Calculated properties

Q: What does rev-vdW-DF2 give for Ge1 S2 [P4$_{2}$/nmc, #137]?
A: The mean atomic volume is 22.2 Å³/atom.
As measured, Ge1 S2 (I-42d) has a volume of 22.88 Å³/atom (diffraction).

Q: What does PET-MAD-S 1.6 (machine-learned potential) give for intermetallic Ti$_{2}$Pd$_{2}$In [P4/mbm, #127]?
A: The mean atomic volume is 17.0 Å³/atom.

Q: What does r2SCAN give for intermetallic NiSn [P6$_{3}$/mmc, #194]?
A: The mean atomic volume is 17.0 Å³/atom.
Experiment gives it a volume of 18.18 Å³/atom (diffraction).

Q: What does r2SCAN give for Ge-III?
A: The mean atomic volume is 20.9 Å³/atom.
Experimentally, it has a volume of 20.45 Å³/atom (diffraction).

Task: estimate the r2SCAN+rVV10 result for copper cadmium tin oxide (Cu$_{3}$CdSn$_{2}$O$_{6}$) [P4mm, #99].
Answer: mean atomic volume 12.7 Å³/atom

Task: estimate the SevenNet-l3i5 (machine-learned potential) result for calcium nickel germanide (Ca$_{2}$Ni$_{2}$Ge) [C2/c, #15].
Answer: mean atomic volume 19.3 Å³/atom

Q: What does HSE06 give for ZrSSe [Pnma]?
A: The mean atomic volume is 21.6 Å³/atom.

Task: estimate the r2SCAN+rVV10 result for Ba1 Mo1 Ni1 O6 Sr1 [F$\bar{4}$3m, #216].
Answer: mean atomic volume 12.5 Å³/atom

Task: estimate the PBEsol result for intermetallic Nb$_{2}$RuCo$_{3}$ [P6$_{3}$/mmc, #194].
Answer: mean atomic volume 13.0 Å³/atom

Task: estimate the MACE-MPA-0 (machine-learned potential) result for Ga12Te5SeS4 [P2/m].
Answer: mean atomic volume 23.1 Å³/atom

Task: estimate the PBEsol result for Zn2SiF8 [C2/m].
Answer: mean atomic volume 10.9 Å³/atom

Q: What does BEEF-vdW give for ordered Sc$_{3}$AsSe$_{1.5}$S$_{0.5}$ [C2, #5]?
A: The mean atomic volume is 20.4 Å³/atom.